Q: What does r2SCAN+SOC give for Ba2Rh2Ga (R-3m)?
A: The V/N is 33.0 Å3/atom.

Q: What does HSE06+D3(BJ) give for aluminium monoselenide (R-3m) (constrained to the AlTe lattice)?
A: The softest optical mode frequency at q = 0 (negative if unstable) is 65.70 1/cm.

Task: estimate the HSE06 result for MgGeP2O8 (C2/m).
Answer: mean distance between the magnesium site and the 6 closest atoms 2.150 Å

Q: What does PBEsol give for In2Al3P5 (R3m) (remark: without LO-TO splitting)?
A: The top zone-centre optical mode is 459 1/cm.

Task: estimate the PET-OMat-S (machine-learned potential) result for SrScTe3 (C2/m).
Answer: E_form -1.22 eV per atom

Task: estimate the HSE06 result for In4AlN5 (I-4m2).
Answer: computed bandgap energy 1.07 eV

Q: What does PBEsol give for SrPb5Te6 (C2/m) (constrained to the SrSn5Te6 lattice) (remark: without LO-TO splitting)?
A: The top zone-centre optical mode is 140 1/cm.

Q: What does LDA give for NaLi2Zr3Rh3Sn3 (Imm2) (under 12 GPa)?
A: The computed bandgap energy is 1.45 eV.

Task: estimate the AM05 result for Y2Co2Cu (Immm).
Answer: magnetization M 0.06 μB per atom

Q: What does LDA give for HfTa3CN3 (Pm-3m)?
A: The softest optical mode frequency at q = 0 (negative if unstable) is 110.7 1/cm.

Task: estimate the HSE06 result for L12 CrPt3 (under biaxial strain of +1.5% in the (001) plane, other dimensions fixed).
Answer: computed bandgap energy 0.00 eV

Task: estimate the HSE06 result for Sc3N2 (R-3m).
Answer: softest optical mode frequency at q = 0 (negative if unstable) 131.9 1/cm

Q: What does PET-MAD-S 1.6 (machine-learned potential) give for CuGa2S3Br (Cm)?
A: The E_form is -0.82 eV per atom.

Task: estimate the HSE12 result for D019 Fe3Sn (P63/mmc) (under uniaxial strain of +1% in the [1-100] direction).
Answer: density of states N(E) averaged over approximately EF ± 0.2 eV 0.267 states/eV per atom, spin polarization near the Fermi level -18.23 % and maximum site-projected spin moment 3.171 Bohr magnetons
Experimentally, unstrained Fe3Sn (P63/mmc) has an ordered moment of 2.2 μB (for Fe, saturation magnetisation).

Task: estimate the GW (G₀W₀@HSE06) result for BaSiTeO6 (P-6c2).
Answer: computed bandgap energy 6.65 eV

Q: What does LDA give for SrLuZn2Ga2 (P-3m1)?
A: The E_form is -0.51 eV per atom.

Task: estimate the AFQMC result for CsSbSTe (R3m).
Answer: cohesive energy 2.925 eV per atom

Q: What does SG4 give for GaAl4N5 (Imm2) (under uniaxial strain of -0.5% in the [100] direction)?
A: The V/N is 10.6 Å3/atom.

Task: estimate the r2SCAN+rVV10 result for TiIr4Pt (F-43m).
Answer: density of states N(E) averaged over approximately EF ± 0.2 eV 1.243 states/eV per atom

Q: What does r2SCAN give for Ca2In4S7O (R3m)?
A: The V/N is 23.0 Å3/atom.

Q: What does HSE06 give for tolovkite (IrSbS) (P213)?
A: The computed direct gap Eg,dir is 2.321 eV.

Task: estimate the LDA result for In4NP2As (R3m) (at 6 GPa).
Answer: density of states N(E) averaged over approximately EF ± 0.2 eV 0.082 states/eV per atom

Q: What does r2SCAN give for ScPd2Sb (I4/mmm)?
A: The density of states N(E) averaged over approximately EF ± 0.2 eV is 0.200 states/eV per atom, the average band velocity magnitude at EF is 3.547 10⁵ m/s, the Drude plasma energy ħω_p along the c axis is 1.985 eV, the orientationally averaged ρλ figure of merit is 54.40 10⁻¹⁶ Ω m², the ρλ figure of merit for basal-plane transport is 57.34 10⁻¹⁶ Ω m² and the ρλ along the c-axis is 49.34 10⁻¹⁶ Ω m².

Task: estimate the PBEsol result for AcLuO2Se (C2/m).
Answer: bulk modulus B0 102 GPa

Q: What does rVV10 give for HfS2BrCl (P1)?
A: The E_form is -1.45 eV per atom.

Task: estimate the r2SCAN+SOC result for YSc2AlN4 (Pmmm).
Answer: E_form -1.80 eV per atom

Task: estimate the rev-vdW-DF2 result for berndtite (tin(IV) sulfide) (P-3m1) (ε_biax = -3% in the (0001) plane) (remark: without LO-TO splitting).
Answer: top zone-centre optical mode 350 1/cm
As measured, unstrained SnS2 (P-3m1) has a highest zone-centre phonon of 339 cm⁻¹ (single crystal, room-temperature far-infrared reflectivity).

Q: What does GW (G₀W₀@r2SCAN) give for barium fluorotitanate (R-3m) (under uniaxial strain of +2.4% in the [11-20] direction)?
A: The computed direct gap Eg,dir is 8.684 eV.

Task: estimate the HSE06 result for delta-titanium mononitride (applied [001]–[110] shear of +2.4%).
Answer: density of states N(E) averaged over approximately EF ± 0.2 eV 0.328 states/eV per atom and average band velocity magnitude at EF 9.042 10⁵ m/s

Q: What does PBEsol give for WMoRu2 (P4/mmm)?
A: The bulk modulus B0 is 316 GPa.

Q: What does HISS give for In2C (P63/mmc)?
A: The V/N is 18.3 Å3/atom.

Task: estimate the optB88-vdW result for gahnite (zinc aluminate).
Answer: V/N 9.8 Å3/atom
As measured, ZnAl2O4 (Fd-3m) has a volume of 9.44 Å³/atom (diffraction).